Compound  Space group  Theory  Volume [Å³/atom]  experiment
YOBr  C2/m  r²SCAN+D4  23.1  -
Mg3Zn  P63/mmc  DFT-r2SCAN  19.5  -
K2SiF6 (potassium hexafluorosilicate)  P-3m1  DFT-PBEsol  13.6  K2SiF6 (Fm-3m): volume = 14.47 Å³/atom (diffraction)
AgMg2InS4  Pmn21  DFT-r2SCAN  23.7  -
beta-potassium carbonate  -  DFT-HSE06  16.1  K2CO3 (P21/c): volume = 15.66 Å³/atom (diffraction)
La3Ga  P63/mmc  DFT-PBE  30.2  -
Ir2ZnB2  I4/mmm  DFT-r2SCAN  11.1  volume = 11.08 Å³/atom (diffraction)
KLiO  P4/nmm  DFT-r2SCAN  12.9  -
baddeleyite-type scandium oxyfluoride  -  DFT-r2SCAN  11.4  volume = 11.46 Å³/atom (diffraction)
zirconium thallium carbide MAX phase  -  DFT-r2SCAN  18.6  -
K2NiF6 (potassium hexafluoronickelate(IV))  Fm-3m  r²SCAN+rVV10  13.9  -
Ca2SbCl  R-3m  r²SCAN+rVV10  29.4  -
CeRuC2  Cmcm  DFT-r2SCAN  13.4  -
Hf2PdH2  I4/mmm  DFT-r2SCAN  12.5  -
Na2SnF6  P42/mnm  r²SCAN+rVV10  13.9  -
rock-salt tin antimonide  -  r²SCAN+rVV10  28.4  volume = 28.79 Å³/atom (diffraction)
Tl2CdSnTe4  I-42m  r²SCAN+rVV10  32.7  volume = 32.02 Å³/atom (175 K, diffraction)
YCuS2  P3m1  DFT-r2SCAN  20.2  YCuS2 (Pnma): volume = 21.06 Å³/atom (diffraction)
Pt4Si  P4/nmm  DFT-r2SCAN  15.4  -
half-Heusler LiMgSb  F-43m  DFT-r2SCAN  24.3  -
trirutile lithium hexafluorotitanate  -  r²SCAN+rVV10  10.3  volume = 10.64 Å³/atom (diffraction)
KNaTe  P63/mmc  r²SCAN+rVV10  32.4  KNaTe (Pnma): volume = 33.78 Å³/atom (diffraction)
K2SeO3  P-3  DFT-HSE06  19.4  -
WRh3  P63/mmc  DFT-r2SCAN  14.0  volume = 14.00 Å³/atom (diffraction)
Li3LaSb2  P-3m1  DFT-r2SCAN  23.2  -
CaBeSi  P-6m2  DFT-r2SCAN  19.1  -
ThAs (thorium monoarsenide)  Fm-3m  r²SCAN+rVV10  26.9  volume = 26.62 Å³/atom (diffraction)
KGaO2 (potassium metagallate)  R-3m  DFT-r2SCAN  12.1  KGaO2 (Pbca): volume = 15.07 Å³/atom (diffraction)
Sr2SbH2  I4/mmm  DFT-PBEsol  21.8  -
RbCu2TaSe4  Ama2  r²SCAN+rVV10  26.0  volume = 26.66 Å³/atom (diffraction)
Rb2PbF6 (rubidium hexafluoroplumbate)  P-3m1  DFT-r2SCAN  17.5  -
K2Mg(CO3)2  R-3m  DFT-r2SCAN  12.0  -